| Compound | Symmetry | Case | experiment | Functional | Calculated band gap E_g [eV] |
|---|---|---|---|---|---|
| RbCuF6 | R-3, No. 148 | - | - | GW (G0W0@r2SCAN) | 4.05 |
| VTeS | P2/m, No. 10 | ferromagnetic order | - | DFT-LDA | 0.00 |
| GaAlS3 | Cmc21 | -1.5% biaxial strain in the (010) plane | - | HSE06+D3 | 3.70 |
| C4Se6 | P21/c | at 2 GPa | - | r2SCAN+D3(BJ) | 1.18 |
| Hf5TiRh8In2 | P2/m | +2.4% biaxial strain in the (100) plane | - | HISS | 0.00 |
| In3GaAs2Sb2 | Pmm2 | -1.5% biaxial strain in the (001) plane | - | DFT (PBEsol) | 0.00 |
| ZrSn2S4Se2 | C2/m, No. 12 | under biaxial strain of +1.5% in the (001) plane | - | HLE17 | 0.70 |
| hexagonal diamond Si | P63/mmc, No. 194 | - | band gap = 1.2 eV (4-layer polytype, optical transmission) | PBE0 | 1.62 |
| CsAlS2 | C2/c, No. 15 | - | - | RS-DDH | 5.48 |
| SrCuAs | P4/nmm, No. 129 | - | - | r2SCAN meta-GGA | 0.00 |
| NaAlS2 | R-3m, No. 166 | - | - | WC | 1.10 |
| Cu2MnF6 | C2/m | - | - | MGGAC | 0.00 |